Computed values

r2SCAN+rVV10 run on LiGaSb2(001) surface [Pca21] (remark: perhaps lowered by a distortion) finished: surface energy = 0.50 J/m2
r2SCAN meta-GGA run on CaThSe2 [R-3m] finished: calculated E_gap = 0.00 eV
r2SCAN+rVV10 run on Pt3S2 [Immm] finished: K0 = 166 GPa
HSE06 hybrid DFT run on SrLaTa2O3N3 [Pmc21] finished: V/N = 13.1 Å^3/atom
Boltzmann equation in the hybrid HSE06 run on MgVO3 [Cmcm] finished: coherence fraction κC/κL at room temperature (HSE06, BTE) = 2.00 %, HSE06 mean relative line width of the phonon modes at room temperature from the Peierls-Boltzmann equation = 1.50 %
r2SCAN meta-GGA run on MnCo3 [R-3m] finished: ρ = 8.32 g/cm^3, energy above the lowest-energy combination of other phases = 57 meV per atom, atomisation energy per atom = 4.42 eV per atom, DOS(EF) = 0.57 per eV per atom
a fit to the RPA's screening (on r2SCAN's bands) run on BeTi4O9 [C2/c] finished: screening parameter = 1.43 Å⁻¹
isotropic Eliashberg theory in r2SCAN run on Ti2GeSi3 [C2221] finished: r2SCAN superconducting transition temperature from isotropic Eliashberg theory including any spin-orbit correction = 0.0 K
HSE06 hybrid DFT run on Ba2Pb(TeO3)3 [P3] finished: calculated E_gap = 3.06 eV
r2SCAN+U run on CuNiMn2O6 [P1] finished: K0 = 199 GPa
r2SCAN meta-GGA run on Cd4SeS3 [I-42m] finished: magnetic moment per atom = 0.00 μB per atom
r2SCAN meta-GGA run on RhB [P63/mmc] finished: modulus of rigidity (G) = 114 GPa, E-modulus = 304 GPa
r2SCAN+rVV10 run on Ba3PdO4 [Pmmm] finished: modulus of rigidity (G) = 46 GPa, E-modulus = 120 GPa
r2SCAN meta-GGA run on Co3S4 [Fd-3m] finished: V/N = 15.1 Å^3/atom; vs expt.: volume 14.84 Å³/atom (diffraction)
r2SCAN meta-GGA run on Ba2La2Sc2HfRu2As2O8 [I4/mmm] finished: r2SCAN logarithmically averaged phonon energy ħω_log = 14.8 meV, r2SCAN London penetration depth λL in the clean limit = 143 nm, coherence length ξ of the defect-free superconductor calculated with the r2SCAN functional = 75 nm, Fermi-surface variation of the superconducting energy gap Δ calculated with r2SCAN = 17 %, r2SCAN-calculated λ × mean-squared phonon energy = 241 meV²
r2SCAN meta-GGA run on CaPtSn [F-43m] finished: second-highest principal plasma energy divided by the highest = 1, solar absorptance αs (flat surface) = 40 %, T_vis (daylight, 10 nm thick film) = 60 %, −ε1/ε2 at 633 nm = 0.87, reflectivity at 633 nm = 55 %, polarization contrast in reflectance at 633 nm = 0 points
r2SCAN meta-GGA run on Pt2WO4 [C2/c] finished: room-temperature resistivity = 8.6 micro-ohm cm
r2SCAN meta-GGA run on MgAl3GeN5 [Pmn21] finished: K0 = 191 GPa
Boltzmann equation in r2SCAN run on Li2Ca3O4 [R-3m], temperature: 300, grain: 20 finished: BTE-calculated mean phonon thermal conductivity κph at room temperature using the r²SCAN functional = 10.57 W m-1 K-1, smallest eigenvalue of the κL tensor at room temperature (r2SCAN-BTE) = 9.45 W m-1 K-1, anisotropy factor κ_lat(max)/κ_lat(min) at room temperature from the BTE with the r2SCAN meta-GGA = 1.18, average relative linewidth ⟨Γ/ω⟩ at room temperature from the r2SCAN phonon Boltzmann equation = 2.28 %, off-diagonal share of the lattice thermal conductivity at room temperature from r2SCAN Boltzmann transport = 4.63 %, mean phonon thermal conductivity κph at room temperature and 20 nm grain size calculated with the r2SCAN functional = 5.2 W m-1 K-1
r2SCAN+rVV10 run on BiCoSe [P213] finished: modulus of rigidity (G) = 73 GPa, E-modulus = 179 GPa
Boltzmann equation in r2SCAN run on zeta-Nb2O5 finished: off-diagonal share of the lattice thermal conductivity at 600 K from r2SCAN Boltzmann transport = 21.67 %, anisotropy factor κ_lat(max)/κ_lat(min) at T = 600 K from the BTE with the r2SCAN meta-GGA = 1.48, smallest eigenvalue of the κL tensor at 600 K (r2SCAN-BTE) = 3.10 W m-1 K-1, average relative linewidth ⟨Γ/ω⟩ at 600 K from the r2SCAN phonon Boltzmann equation = 4.75 %, directionally averaged lattice contribution to the thermal conductivity at 600 K (DFT, r2SCAN) = 3.83 W m-1 K-1
r2SCAN meta-GGA run on YNb3O6 [R32] finished: formation enthalpy = -2.99 eV per atom
HSE06 hybrid DFT run on MgSiAs2 [C222] finished: calculated E_gap = 1.58 eV; vs expt.: MgSiAs2 (I-42d): optical gap 1.83 eV (at an unstated temperature)
r2SCAN meta-GGA run on BaMgZnS3 [Pmn21] finished: V/N = 25.5 Å^3/atom
r2SCAN+rVV10 run on YIn11N12 [P3m1] finished: magnetic moment per atom = 0.00 μB per atom
r2SCAN meta-GGA run on C15 MgZn2 [Fd-3m] finished: V/N = 16.0 Å^3/atom; vs expt.: MgZn2 (P63/mmc): volume 16.23 Å³/atom (diffraction)
r2SCAN meta-GGA run on AgNbO3 [C2/m] finished: calculated E_gap = 2.08 eV; vs expt.: AgNbO3 (phase not stated): band gap 2.8 eV (approximate)
DFT (PBEsol) run on CuBe [R-3m] finished: modulus of rigidity (G) = 92 GPa, E-modulus = 228 GPa
r2SCAN+rVV10 run on LiPo4Te3 [P3121] finished: V/N = 33.5 Å^3/atom
anisotropic Eliashberg theory in r2SCAN run on MgAg4 [I4/m] finished: superconducting transition temperature from anisotropic Eliashberg theory with the r2SCAN functional = 0.0 K
rev-vdW-DF2 run on NbGaSi [Cmcm] finished: formation enthalpy = -0.44 eV per atom
r2SCAN meta-GGA run on SiB [P63/mmc] finished: ρ = 3.14 g/cm^3, energy above the lowest-energy combination of other phases = 771 meV per atom, atomisation energy per atom = 4.69 eV per atom, DOS(EF) = 0.29 per eV per atom